crystal  space group  system  functional  remark  result  experimental value
Sc₃AlO₆  Cm  -  PBEsol  -  calculated density 3.825 g/cm³; avg. NN distance rNN 1.965 angstrom; unit-cell parameter a 11.33 angstrom; unit-cell parameter b 3.074 angstrom; c 6.675 angstrom; conventional unit cell angle β 105.6 degrees  -
ordered PTe₀.₅Se₀.₅  R-3m  -  PBEsol  -  calculated density 5.500 g/cm³; avg. NN distance rNN 2.703 angstrom; unit-cell parameter a 3.875 angstrom; c 18.70 angstrom; average of the 6 shortest interatomic distances from the P site 2.727 angstrom  -
ZnS  P6₃/mmc  -  PBEsol  -  calculated density 5.047 g/cm³; avg. NN distance rNN 2.521 angstrom; unit-cell parameter a 3.567 angstrom; c 5.818 angstrom; shortest distance between zinc and a neighbouring atom 2.521 angstrom  ZnS (hexagonal, P63mc): density 3980 kg/m³, or 3.98 g/cm³ (298 K)
In4SbAs3  P-43m  -  PBE  doubtful  calculated density 5.389 g/cm³  -
PbCdTe₂  Fd-3m  -  PBEsol  -  calculated density 7.933 g/cm³; avg. NN distance rNN 3.066 angstrom; unit-cell parameter a 12.44 angstrom  -
BaPbNb₂O₆  P4/mmm  -  PBEsol  -  calculated density 7.795 g/cm³; avg. NN distance rNN 2.195 angstrom; unit-cell parameter a 4.054 angstrom; c 8.120 angstrom; average of the 6 shortest interatomic distances from the Nb site 2.028 angstrom  -
Zr₄CN₂  I4/mmm  -  PBEsol  -  calculated density 6.965 g/cm³; unit-cell parameter a 4.563 angstrom; average distance from the Zr site to its first coordination shell 2.283 angstrom  -
In4NPAs2  P1  Cm order with 54% unlike pairs  r2SCAN  -  calculated density 5.644 g/cm³; avg. NN distance rNN 2.385 angstrom  -
ordered FeS₀.₂₅Te₀.₇₅  Amm2  -  PBE+D3(BJ)  -  calculated density 6.850 g/cm³; avg. NN distance rNN 2.394 angstrom; unit-cell parameter a 3.566 angstrom; unit-cell parameter b 7.087 angstrom; c 12.25 angstrom; shortest distance between iron and a neighbouring atom 2.238 angstrom  -
FeCoSi₄  Imma  -  PBE  -  calculated density 4.861 g/cm³; avg. NN distance rNN 2.325 angstrom; unit-cell parameter a 7.599 angstrom; unit-cell parameter b 10.76 angstrom; c 7.595 angstrom  -
Sn  Immm  at 1 gigapascals  PBE  -  calculated density 7.195 g/cm³; avg. NN distance rNN 3.356 angstrom; average of the 12 shortest interatomic distances from the Sn site 3.384 angstrom  Sn (β (white), I41/amd) at ambient pressure: density 7.31 g/cm³ (293 K)
MoGeSi  Cm  -  LDA  -  calculated density 7.847 g/cm³; avg. NN distance rNN 2.589 angstrom; unit-cell parameter a 12.13 angstrom; unit-cell parameter b 4.571 angstrom; c 4.588 angstrom; conventional unit cell angle β 101.2 degrees  -
HfMo3N4  P4/mmm  -  PBEsol  -  calculated density 10.53 g/cm³; avg. NN distance rNN 2.127 angstrom; unit-cell parameter a 3.080 angstrom; c 8.683 angstrom; average of the 6 shortest interatomic distances from the Mo site 2.172 angstrom  -
SnTi₃Te₈  P-4  -  PBEsol  -  calculated density 6.513 g/cm³; avg. NN distance rNN 2.711 angstrom; unit-cell parameter a 6.344 angstrom; c 8.129 angstrom; average of the 2 shortest interatomic distances from the Te site 2.785 angstrom  -
EuBi₂O₄I  P4/mmm  -  PBE  -  calculated density 8.143 g/cm³; avg. NN distance rNN 2.468 angstrom; unit-cell parameter a 3.981 angstrom; c 9.789 angstrom; average of the 20 shortest interatomic distances from the I site 3.866 angstrom  a = 3.932, c = 9.582 Å (diffraction)
MgAl₃  Cmmm  -  PBEsol  -  calculated density 2.501 g/cm³; avg. NN distance rNN 2.890 angstrom; unit-cell parameter a 5.780 angstrom; unit-cell parameter b 8.256 angstrom; c 2.929 angstrom; average of the 12 shortest interatomic distances from the Al site 2.913 angstrom  -
CdB2I8  P-3m1  -  PBE+D3(BJ)  -  calculated density 4.292 g/cm³; avg. NN distance rNN 2.315 angstrom; unit-cell parameter a 7.604 angstrom; c 8.880 angstrom; average of the 6 shortest interatomic distances from the Cd site 3.053 angstrom  -
ordered Zr₀.₅Ti₀.₅C  P4/mmm  -  PBE  -  calculated density 5.791 g/cm³; avg. NN distance rNN 2.263 angstrom; unit-cell parameter a 3.215 angstrom; c 4.526 angstrom; average of the 6 shortest interatomic distances from the Zr site 2.270 angstrom  -
ordered In₀.₅Ga₀.₅Sb  P3m1  -  PBEsol  -  calculated density 5.632 g/cm³; avg. NN distance rNN 2.697 angstrom; unit-cell parameter a 4.452 angstrom; c 7.353 angstrom; average of the 4 shortest interatomic distances from the Sb site 2.738 angstrom  -
Li₂FeTe₂  P-4m2  spins antiparallel between neighbouring (110) planes  PBE  -  calculated density 4.251 g/cm³; avg. NN distance rNN 2.710 angstrom  -
HfSnO₄  Cmmm  -  PBE  -  calculated density 7.867 g/cm³; avg. NN distance rNN 2.094 angstrom; unit-cell parameter a 6.848 angstrom; unit-cell parameter b 6.900 angstrom; c 3.227 angstrom; shortest distance between tin and a neighbouring atom 2.099 angstrom  -
AuScSe₂  P3m1  -  PBEsol  -  calculated density 6.784 g/cm³; avg. NN distance rNN 2.585 angstrom; unit-cell parameter a 4.268 angstrom; c 6.205 angstrom; average of the 4 shortest interatomic distances from the Sc site 2.619 angstrom  -
WReS₂Te₂  P-6m2  -  rev-vdW-DF2  -  calculated density 8.819 g/cm³; avg. NN distance rNN 2.570 angstrom; unit-cell parameter a 3.403 angstrom; c 12.94 angstrom; average of the 6 shortest interatomic distances from the Re site 2.423 angstrom  -
Pb₂SiC  P-6m2  -  rev-vdW-DF2  -  calculated density 6.828 g/cm³; avg. NN distance rNN 2.761 angstrom; unit-cell parameter a 4.833 angstrom; c 5.465 angstrom; average of the 3 shortest interatomic distances from the Pb site 2.771 angstrom  -